First-principles data

* monoclinic ordered In0.2Al0.8As0.4Sb0.6 in No. 8, -2% uniaxial strain along [010]: HSE06 volume 27.3 Å³ per atom
* tetragonal SrMgCdN2 in No. 107: HSE06 calculated smallest direct gap 0.879 eV
* cubic RuCu2Al in No. 216: vdW-DF-C09 volume 12.6 Å³ per atom
* 4H-ZnS in No. 186, +1% uniaxial strain along [0001]: LDA energy relative to the unstrained cell 0.688 meV/atom, uniaxial stress, positive in tension 1.386 GPa
* rhombohedral Na2TiTeO6 in No. 146: PBEsol+DMFT largest lasting moment of a d shell in the paramagnet 0.000 μB, largest instantaneous moment of a d shell 1.149 μB
* hexagonal Ti in No. 191, +0.75% uniaxial strain along [0001]: MEAM (force field) energy relative to the unstrained cell 0.525 meV/atom, uniaxial stress, positive in tension 1.270 GPa
* AgCuZnSiSe4 in I-4: HSE03+SOC calculated smallest direct gap 1.170 eV, hole mass (harmonic mean over directions) 0.311 m_e, shear modulus (Hill average) 23.42 GPa, Young's modulus (Hill average) 62.13 GPa, elastic constant C11 80.09 GPa, elastic constant C12 49.69 GPa
* rhombohedral PtAs2O2 in No. 166, at 3 GPa: LDA volume 14.7 Å³ per atom
* tetragonal CdPt5Sb in No. 123: PBEsol formation energy -0.24 eV per atom
* HfZrO4 in I41/a: PET-OMAD-S (machine-learned potential) shear modulus (Hill average) 76.29 GPa, Young's modulus (Hill average) 200.8 GPa, highest zone-centre vibration of the computed cell 691.3 cm⁻¹, Poisson's ratio (Hill average) 0.316, longitudinal speed of sound in a polycrystal 5.809 km/s, transverse speed of sound in a polycrystal 3.012 km/s
* orthorhombic BaCaHgF6 in No. 44: PBEsol (remark: without LO-TO splitting) highest zone-center phonon 353 cm⁻¹
* rhombohedral Ti2Ru3Ni in No. 166: PET-OMat-S (machine-learned potential) volume 14.6 Å³ per atom
* tetragonal BeZnS2 in No. 115: PBEsol+D3(BJ) lowest optical phonon at the zone centre (negative if imaginary) 140.9 cm⁻¹, mean electronic relative permittivity 5.771, long-wavelength refractive index (mean over directions) 2.402, birefringence (extraordinary less ordinary index) 0.026
* SrCaMgBiSb in Cmc21: rVV10 calculated smallest direct gap 0.672 eV
* orthorhombic BaZnO2 in No. 63, -0.5% biaxial strain in the (001) plane: HSE06 volume 15.5 Å³ per atom; vs observed: unstrained BaZnO2 (P3121): volume = 16.84 Å³/atom (diffraction)
* NbTaSi2C4 in P3m1, -2.4% uniaxial strain along [11-20]: r2SCAN lowest optical phonon at the zone centre (negative if imaginary) 78.12 cm⁻¹
* rhombohedral InGaZnO4 in No. 160, -1% biaxial strain in the (11-20) plane: TASK calculated band gap 2.68 eV; vs observed: unstrained InGaZnO4 (R-3m): band gap = 3.27 eV (powder, optical gap)
* orthorhombic ordered Ga0.8Al0.2Sb in No. 44, +2.25% shear strain between [001] and [010]: MACE-MPA-0 (machine-learned potential) energy relative to the unstrained cell 1.677 meV/atom, shear stress 0.800 GPa
* rhombohedral Ti4BN3 in No. 166: PBEsol formation energy -1.56 eV per atom
* tetragonal NbWRu6Si4 in No. 139: PBEsol bulk modulus 284 GPa
* L12 TiNi3: EAM (force field) bulk modulus 141 GPa
* tetragonal BeCdGe2As4 in No. 82: PET-OMat-S (machine-learned potential) formation energy -0.09 eV per atom
* orthorhombic SrO4Br2 in No. 68: vdW-DF-cx (remark: doubtful: it relaxed to a cell whose proportions differ from the given one's by over 8%; without LO-TO splitting) highest zone-center phonon 677 cm⁻¹
* monoclinic SrNbP2O8 in No. 12: WC volume 13.4 Å³ per atom
* TiPt4 in I4/m: SevenNet-l3i5 (machine-learned potential) shear modulus (Hill average) 66.70 GPa, Young's modulus (Hill average) 182.6 GPa, elastic constant C11 304.0 GPa, elastic constant C12 182.8 GPa, elastic constant C13 205.0 GPa, elastic constant C33 287.5 GPa
* ZnCrO4 in P2/c: mBJ electron effective mass 1.68 electron masses
* Ca4Mg2SSe5 in C2/m: PBEsol longitudinal speed of sound in a polycrystal 5.255 km/s, transverse speed of sound in a polycrystal 3.091 km/s, elastic Debye temperature 357.6 K
* TiIr in Cmcm: LDA (remark: doubtful: it includes the strain energy of another functional's geometry) energy relative to the Cmmm structure 5.06 meV/atom
* rhombohedral GeSi8C in No. 160: r2SCAN formation energy 0.20 eV per atom
* Ir2ZnGa in P4/mmm, on the lattice of Ir2ZnAl: r2SCAN+SOC density of states within about 0.2 eV of the Fermi level 0.227 states/eV per atom, mean Fermi velocity 9.207 10⁵ m/s
* rhombohedral Ag2TlPBr6 in No. 148: rSCAN (remark: doubtful: it includes the strain energy of another functional's geometry) formation energy -0.56 eV per atom
* triclinic AuAsS2 in No. 2: evGW0@r2SCAN calculated band gap 1.18 eV